First-principles data

| formula | space group | system | functional | result | measured |
|---|---|---|---|---|---|
| rhombohedral NiHfO3 | R3c | - | r2SCAN+U, with HSE06's ε∞ | static dielectric constant 15.5 | - |
| rhombohedral Ag2Sc3AsTe4 | R-3m | - | r2SCAN+rVV10 | formation energy -1.05 eV per atom | - |
| monoclinic silver antimony disulfide (AgSbS2) | C2/c | temperature: 300 | Boltzmann equation in PET-OMat, on a structure that the potential relaxed and DFT didn't | share of the lattice thermal conductivity that is tunnelling between modes at 300 K by the Boltzmann equation in a learned potential 31.50 %; share of the heat-carrying phonons' scattering that is by four-phonon collisions at 300 K by the Boltzmann equation in a learned potential 23.0 %; free path beyond which half of the heat is carried at 300 K by the Boltzmann equation in a learned potential 8.7 nm; lattice thermal conductivity along a at 300 K by the Boltzmann equation in a learned potential 0.57 W/(m K); lattice thermal conductivity along b at 300 K by the Boltzmann equation in a learned potential 0.46 W/(m K); lattice thermal conductivity along c at 300 K by the Boltzmann equation in a learned potential 0.51 W/(m K) | AgSbS2 (alloy, Fm-3m): thermal conductivity = 0.4 W/(m K) (300 K); AgSbS2 (phase not stated): thermal conductivity = 0.5 W/(m K) (298 K) |
| PoSe3 | P-3m1 | (0001) surface | r2SCAN+rVV10 | surface energy 0.17 J/m² | - |
| hexagonal perovskite Ba5Nb4O15 | - | - | r²SCAN | electronic permittivity by r2SCAN 4.64 | - |
| SrCd2Sb2 | Pnma | - | r²SCAN | shear modulus 13 GPa; Young's modulus 36 GPa | - |
| tetragonal Ag2CuTaTe4 | P-42m | - | r²SCAN | volume 30.9 Å³ per atom | - |
| triclinic Tl2ZrTa2WO11 | P-1 | - | HSE | calculated band gap 2.62 eV | - |
| antiperovskite Ni3ZnN | - | - | r²SCAN | resistivity at 300 K of a square wire 8 nm wide in r2SCAN 75.0 μΩ cm | - |
| cubic Li16Al4SiTe12 | I23 | - | HSE | calculated least direct gap 2.64 eV; density 3.79 g/cm³; energy above competing phases 92 meV/atom | - |
| orthorhombic SrSmFeO4 | Aem2 | (100) face | r2SCAN+U | surface energy 1.11 J/m² | - |
| orthorhombic K4Li2WNiAs4 | I222 | - | HSE | calculated least direct gap 1.26 eV | - |
| orthorhombic ZnAlAsSe | Pmm2 | temperature: 300, grain: 20 | Boltzmann equation in PET-MAD, on a structure that the potential relaxed and DFT didn't | share of the lattice thermal conductivity that is tunnelling between modes at 300 K by the Boltzmann equation in a learned potential 0.24 %; share of the heat-carrying phonons' scattering that is by four-phonon collisions at 300 K by the Boltzmann equation in a learned potential 10.2 %; free path beyond which half of the heat is carried at 300 K by the Boltzmann equation in a learned potential 212.3 nm; lattice thermal conductivity along a at 300 K by the Boltzmann equation in a learned potential 17.48 W/(m K); lattice thermal conductivity along b at 300 K by the Boltzmann equation in a learned potential 21.53 W/(m K); lattice thermal conductivity along c at 300 K by the Boltzmann equation in a learned potential 14.66 W/(m K) | - |
| hexagonal Si5C2N4 | P63cm | - | HSE | formation energy -0.83 eV per atom | - |
| tetragonal Li2NdAgBi | P4/nmm | - | r²SCAN | phonon-limited resistivity at 300 K along the best direction in r2SCAN 29.79 μΩ cm; ratio of the highest to the lowest resistivity by direction in r2SCAN 5.22; phonon-limited resistivity at 77 K by Ziman's formula in r2SCAN 8.11 μΩ cm; rise of the phonon-limited resistivity with temperature at 300 K in r2SCAN 0.355 % per K; Drude lifetime of the electrons at 300 K 10.9 fs; plasma energy in r2SCAN 3.31 eV | - |
| monoclinic SrTa2Si4O14 | Pc | - | r²SCAN | formation energy -3.08 eV per atom | - |
| trigonal Rb2Mo3O9(SeO3) | P31c | - | r²SCAN | formation energy -1.99 eV per atom | - |
| Sr4V3C3Cl4F4 | Cmcm | - | r²SCAN | volume 16.6 Å³ per atom | - |
| Al6Sb4Te3 | Cc | - | HSE | calculated least direct gap 1.94 eV | - |
| rhombohedral CuBS | R3m | temperature: 300 | r2SCAN+D4 | lattice thermal conductivity along c at 300 K by the Boltzmann equation in r2SCAN 27.28 W/(m K) | - |
| tetragonal MgZnO2 | I41/amd | - | r²SCAN | density 5.31 g/cm³; energy above competing phases 46 meV/atom; cohesive energy 4.47 eV/atom | - |
| Rb3CuSiTe4 | Cm | temperature: 300 | Boltzmann equation in PET-MAD, on a structure that the potential relaxed and DFT didn't | mean lattice thermal conductivity at 300 K by the Boltzmann equation in a learned potential 0.34 W/(m K); lattice thermal conductivity in its best direction at 300 K by the Boltzmann equation in a learned potential 0.43 W/(m K); lattice thermal conductivity in its worst direction at 300 K by the Boltzmann equation in a learned potential 0.27 W/(m K); ratio of the best direction's lattice thermal conductivity to the worst's at 300 K by the Boltzmann equation in a learned potential 1.64; mean lattice thermal conductivity with one isotope of each element at 300 K by the Boltzmann equation in a learned potential 0.35 W/(m K); mean width of the phonons, as a share of their frequency, at 300 K by the Boltzmann equation in a learned potential 5.73 % | - |
| KCuS | Cmcm | - | HSE | calculated band gap 2.61 eV | - |
| tetragonal ScTiRu2 | P4/mmm | (211) face | GGA-PBEsol | surface energy 2.65 J/m² | - |
| rhombohedral ZnPt2Te2 | R-3m | - | r2SCAN+D4 | density 11.52 g/cm³; energy above competing phases 206 meV/atom; states at Fermi level 0.53 per eV per atom | - |
| orthorhombic BaBi4Ti2Sn2O15 | Cmc21 | temperature: 300 | r²SCAN | mean lattice thermal conductivity with one isotope of each element at 300 K by the Boltzmann equation in r2SCAN 1.36 W/(m K); share of the heat-carrying phonons' scattering that is by four-phonon collisions at 300 K by the Boltzmann equation in r2SCAN 14.0 %; free path beyond which half of the heat is carried at 300 K by the Boltzmann equation in r2SCAN 5.1 nm | - |
| Na3AgMgTeO6 | C2 | - | r²SCAN | formation energy -1.69 eV per atom | - |
| monoclinic CsAlSi7P2 | P21/m | - | HSE | calculated band gap 0.83 eV | - |
| rhombohedral Sr3Ni2O6 | R-3c | - | r2SCAN+U | density 5.65 g/cm³; energy above competing phases -8 meV/atom | - |
| Ca2HfSnO6 | R3 | - | r²SCAN | formation energy -3.04 eV per atom | - |
| tetragonal InBS2 | I4/mcm | - | r2SCAN with independent particles and HSE06's gap | spread of the onset of absorption between polarisations 0.38 eV; electronic permittivity by independent particles 7.97; limiting solar efficiency of a film 500 nm thick 4.5 %; absorption coefficient at 589 nm 0.00 per μm | - |
| tetragonal Ta2W3GeSi9 | I4mm | (107) face | r2SCAN+rVV10 | surface energy 2.45 J/m² | - |